## Pt₂CdGa (P4/mmm)
TM results
density of states within about 0.2 eV of the Fermi level: 0.280 states/eV per atom
mean Fermi velocity: 8.439 10⁵ m/s

## AgTaO₃ (C2/m), +1.6% isotropic strain within the (010) plane
r²SCAN results
static permittivity: 16
measured: unstrained AgTaO3 (R3c): static permittivity 150 (powder, dielectric measurement at 1 MHz)

## SnSi₃ (Imm2), +1.6% strain along the [001] axis, no transverse cell relaxation
PBEsol results
remark: without LO-TO splitting
top optical phonon: 454 cm⁻¹

## InCuSe₂ (R3̄m)
r²SCAN results
lowest optical phonon at the zone centre (negative if imaginary): 63.33 cm⁻¹

## HfPtZn₄ (P6/mmm)
MACE-MPA-0 (machine-learned potential) results
lowest optical phonon at the zone centre (negative if imaginary): 60.96 cm⁻¹

## Na₂AgCl₃ (Immm), +2% isotropic strain within the (001) plane
PBEsol+D3(BJ) results
remark: without LO-TO splitting
top optical phonon: 210 cm⁻¹

## Li₂TlAsO₄ (I4̄2m)
SevenNet-0 (machine-learned potential) results
elastic constant C44: 4.67 GPa
Poisson's ratio (Hill average): 0.392
longitudinal speed of sound in a polycrystal: 3.308 km/s
transverse speed of sound in a polycrystal: 1.393 km/s
elastic Debye temperature: 194.1 K

## Co₂NiSi₃ (C2/m)
PBEsol results
volume: 11 Å³ per atom

## CaPdN (P4/mmm)
r²SCAN results
resistivity times mean free path, ρλ (in the basal plane): 69.89 10⁻¹⁶ Ω m²
resistivity times mean free path, ρλ (along c): 4.327 10⁻¹⁶ Ω m²

## Mo₂Al (P3̄m1)
PBEsol results
elastic constant C13: 119.4 GPa
elastic constant C33: 388.5 GPa
elastic constant C44: 73.87 GPa
Drude plasma energy (mean over directions): 5.887 eV
Drude plasma energy (in the basal plane): 6.201 eV
Drude plasma energy (along c): 5.203 eV

## Ni5PdCu2 (I4/mmm)
PBEsol results
energy of formation: 0.0 eV per atom

## SrNbOsGa (F-43m)
LDA results
volume: 17 Å³ per atom

## Sc3GaAlN5 (R3m), +3% uniaxial strain along [0001]
r²SCAN results
energy relative to the unstrained cell: 10.07 meV/atom
uniaxial stress, positive in tension: 8.334 GPa

## NbOBr₂I (C2/m)
rVV10 results
hole mass (harmonic mean over directions): 1.466 m_e

## CoNi₂Al₃ (P4/mmm)
PET-OMAD-S (machine-learned potential) results
remark: without LO-TO splitting
top optical phonon: 360 cm⁻¹

## HfTi₄Mn (C2/m), -1.2% isotropic strain within the (001) plane
r²SCAN results
longest distance from Hf to its first shell of neighbours: 3.103 Å
strain normal to the (001) plane: 0.863 %